ordered Sn0.5Ge0.5O [P4mm, #99] (-3% equibiaxial strain in (001)) was studied in rVV10, where its V/N equals 16.2 Å³ per atom.
Cu2CdSnTe4 [I-42m, #121] ([100] axis strained uniaxially by +1.5%) was studied in DFT (r2SCAN), where its V/N equals 30.4 Å³ per atom.
Within r²SCAN+SOC, YPt2Au3 [Imm2, #44] is found to have a V/N of 18.5 Å³ per atom.
ordered Sc0.5Al0.5N [P4/mmm, #123] (external pressure of 3 GPa) was studied in DFT-LDA, where its V/N equals 9.5 Å³ per atom.
BaZn2As2 [P4/mmm, #123] was studied in DFT (PBEsol), where its V/N equals 21.5 Å³ per atom. When BaZn2As2 (Pnma) is measured, the volume is 23.19 Å³/atom (diffraction).
CoRh3Si8 [Pm-3m, #221] was studied in DFT (PBEsol), where its V/N equals 14.3 Å³ per atom.
ordered Ge0.25Si0.75O2 [C2/m, #12] was studied in DFT (r2SCAN), where its V/N equals 8.2 Å³ per atom.
Within PET-MAD-S 1.6 (machine-learned potential), Al7P2N3Sb2 [R3m, #160] is found to have a V/N of 17.1 Å³ per atom.
Within hybrid DFT (HSE06), NaBiS2 [R3m] is found to have a V/N of 24.4 Å³ per atom.
Au3NbSe4 [P-43m, #215] was studied in PET-MAD-S 1.6 (machine-learned potential), where its V/N equals 27.1 Å³ per atom.
GaAl3As3Sb [P3m1] (-1.2% biaxial strain in the (0001) plane) was studied in hybrid DFT (HSE06), where its V/N equals 24.0 Å³ per atom.
Within r²SCAN+D3(BJ)-ATM, CsPdBr3 [C2/m, #12] (+4.5% equibiaxial strain in (100)) is found to have a V/N of 37.7 Å³ per atom.